Measurements on CdSe (P63mc) find a volume of 28.05 Å³/atom (diffraction).
Q: What does r2SCAN give for CdSe [Cmc2$_{1}$, No. 36]?
A: The volume is 28.9 Å^3/atom.

Task: estimate the SevenNet-l3i5 (machine-learned potential) result for Si$_{5}$C$_{3}$ [I$\bar{4}$2m, No. 121] (-1.5% uniaxial strain along [001]).
Answer: volume 12.6 Å^3/atom

Q: What does rSCAN give for TaRhCo [P6$_{3}$/mmc, No. 194] (+1.5% biaxial strain in the (0001) plane)?
A: The volume is 13.9 Å^3/atom.

Task: estimate the HSE06 result for AgGa$_{2}$AsTe$_{2}$ [I$\bar{4}$m2, No. 119].
Answer: volume 28.0 Å^3/atom

Measurements on unstrained KGdTe2 (R-3m) find a volume of 35.66 Å³/atom (diffraction).
Task: estimate the PET-OMat-S (machine-learned potential) result for KGdTe$_{2}$ [R$\bar{3}$m, No. 166] (+0.8% uniaxial strain along [0001]).
Answer: volume 37.3 Å^3/atom

Task: estimate the HSE06 result for Mn$_{2}$RhB$_{2}$ [Cmmm, No. 65].
Answer: volume 10.6 Å^3/atom

Q: What does LDA give for GeSi$_{3}$ [P$\bar{4}$m2, No. 115] (at 3 GPa)?
A: The volume is 19.8 Å^3/atom.

Task: estimate the MACE-MPA-0 (machine-learned potential) result for Ti5Ru3 [P4/mmm].
Answer: volume 15.0 Å^3/atom